Calculated properties

At the r²SCAN+rVV10 level, V3Si5Ge (space group No. 5) (remark: doubtful: it includes the strain energy of another functional's geometry) shows a formation energy referenced to the P6222 phases of VGe2 and VSi2 of 17.29 meV atom⁻¹.

At the PBEsol+SOC level, rutile VO2 (space group No. 136) shows a net spin moment of 0.33 μB/atom.

According to r2SCAN meta-GGA, TiIrCu intermetallic (space group No. 63) (under 7.5 GPa) (remark: without LO-TO splitting) has a highest Γ-point phonon frequency of 309 cm⁻¹.

According to PET-MAD-S 1.6 (machine-learned potential), Ba2ZnO2I2 (space group No. 12) has a min. optical phonon freq. at Γ (imag. as negative) of 48.47 cm⁻¹, an average κL at 300 K of 1.369 W/(m K) and an average κL at 300 K (isotopically pure) of 1.373 W/(m K).

According to rev-vdW-DF2, TaPt2 intermetallic (space group No. 139) has a B0 of 265 GPa.

According to SCAN, Ni3PdCd8 intermetallic (space group No. 221) has a calculated bandgap of 0.00 eV.

At the r2SCAN meta-GGA level, cesium lutetium cadmium bromide (CsLuCdBr6) (space group No. 149) (remark: without LO-TO splitting) shows a highest Γ-point phonon frequency of 174 cm⁻¹.

According to PET-MAD-S 1.6 (machine-learned potential), KRbTlI3 (space group C2/c) has a B0 of 12 GPa.

At the DFT (PBEsol) level, Ti2SiN (space group No. 160) shows a B0 of 195 GPa.

According to SevenNet-l3i5 (machine-learned potential), MgHfAg4 intermetallic (space group No. 65) (under 3 GPa) has a min. optical phonon freq. at Γ (imag. as negative) of -28.61 cm⁻¹.

According to MACE-MPA-0 (machine-learned potential), Y3AuZn2 (space group P-3m1) has a second-order elastic constant C44 of 28.43 GPa, a polycrystalline Poisson's ratio ν (Hill average) of 0.292, a longitudinal wave velocity of the polycrystalline aggregate of 3.862 km s⁻¹, a polycrystalline shear wave velocity of 2.093 km s⁻¹ and a Debye characteristic temperature from elastic data of 243.8 K.

According to v2-sregTM, barium hafnium arsenide (BaHfAs2) (space group No. 166) has a near-Fermi-level density of states (DOS, window half-width ≈ 0.2 eV) of 0.160 states/eV per atom and an average vF of 5.209 10⁵ m/s.

According to DFT-LDA, strontium calcium oxide (SrCaO2) (space group No. 62) has a V/N of 15.0 Å³/atom.

According to r2SCAN meta-GGA, calcium lanthanum palladium arsenide (CaLaPd2As2) (space group No. 164) has a formation energy per atom of -1.26 eV atom⁻¹.

At the r²SCAN+rVV10 level, yttrium scandium nitride (Y2ScN2) (space group No. 8) shows a near-Fermi-level density of states (DOS, window half-width ≈ 0.4 eV) of 0.365 states/eV per atom and a formation energy referenced to the P-3m1 phases of Sc3N2 and Y3N2 of 57.38 meV atom⁻¹.

According to MACE-MPA-0 (machine-learned potential), TiAlMoNi intermetallic (space group No. 35) (remark: doubtful: the cell is unstable against strain in DFT) has a Hill shear modulus of 38.84 GPa, a Young's modulus E in the Hill approximation of 107.7 GPa, a polycrystalline Poisson's ratio ν (Hill average) of 0.387, a longitudinal wave velocity of the polycrystalline aggregate of 5.564 km s⁻¹, a polycrystalline shear wave velocity of 2.391 km s⁻¹ and a Debye characteristic temperature from elastic data of 333.6 K.

At the r2SCAN meta-GGA level, TiPtAu (space group P4/nmm) shows a near-Fermi-level density of states (DOS, window half-width ≈ 0.2 eV) of 0.395 states/eV per atom.

At the r2SCAN meta-GGA level, lead cadmium selenide (PbCdSe2) (space group No. 166) (ε_[0001] = +2%, uniaxial) shows a lattice parameter along the a axis of 4.167 Å, a c of 20.97 Å, a theoretical density of 7.544 g cm⁻³, an average nearest-neighbor distance ⟨dNN⟩ of 2.926 Å, a minimum first-shell distance around Pb of 3.078 Å and a maximum distance from Pb to its first-shell neighbors of 3.078 Å.

At the r2SCAN meta-GGA level, rhodium platinum silicide (RhPt2Si) (space group No. 12) shows a formation energy per atom of -0.56 eV atom⁻¹.

According to DFT (PBEsol), Mo3W5 intermetallic (space group No. 5) has a B0 of 307 GPa.

According to mBEEF, silver cadmium bismuth oxide (Ag3Cd2BiO6) (space group No. 12) ((010) biaxial strain, ε = -2%) has a calculated bandgap of 0.00 eV.

At the DFT (PBEsol) level, HfTiCu4Al2 (space group P-6m2) shows a resistivity ρ at 300 K of 26.5 uOhm cm.

At the HSEsol level, TiCu2Sn intermetallic (space group No. 123) shows a V/N of 15.1 Å³/atom.

At the SOGGA level, indium aluminum phosphide (InAl4P5) (space group No. 160) shows a hole conductivity effective mass (directional harmonic mean) of 0.362 m₀.

According to r2SCAN meta-GGA, palladium telluride (PdTe2) (space group No. 164) (remark: without LO-TO splitting) has a highest Γ-point phonon frequency of 179 cm⁻¹.

At the r2SCAN meta-GGA level, TiNiCuAl intermetallic (space group No. 216) shows a B0 of 165 GPa.

At the r²SCAN0 level, LiAlS2 (space group I-42d) shows a calculated minimum direct band gap of 5.533 eV.

At the GAM level, lithium barium strontium phosphide (Li3BaSr2P3) (space group No. 155) (remark: doubtful) shows a static k value of 31.5.

At the r2SCAN meta-GGA level, YAgSeS (space group P3m1) (2 + 2 superlattice) shows a formation energy per atom of -1.50 eV atom⁻¹.

According to SevenNet-l3i5 (machine-learned potential), TiNbMoCu (space group F-43m) has a V/N of 15.6 Å³/atom.

According to DFT (PBEsol), rock-salt CdO ((001) biaxial strain, ε = -0.8%) (remark: without LO-TO splitting) has a highest Γ-point phonon frequency of 280 cm⁻¹. When unstrained CdO (rocksalt, Fm-3m) is measured, the highest zone-centre phonon is 262 cm⁻¹ (infrared measurements).

At the r2SCAN meta-GGA level, indium gallium aluminum oxide (InGa2AlO6) (space group No. 148) (under 2.5 GPa) shows a min. optical phonon freq. at Γ (imag. as negative) of 117.6 cm⁻¹, an average κL at 300 K of 8.015 W/(m K), a phonon thermal conductivity κph in the plane normal to c at 300 K of 8.339 W/(m K) and an average κL at 300 K (isotopically pure) of 8.031 W/(m K).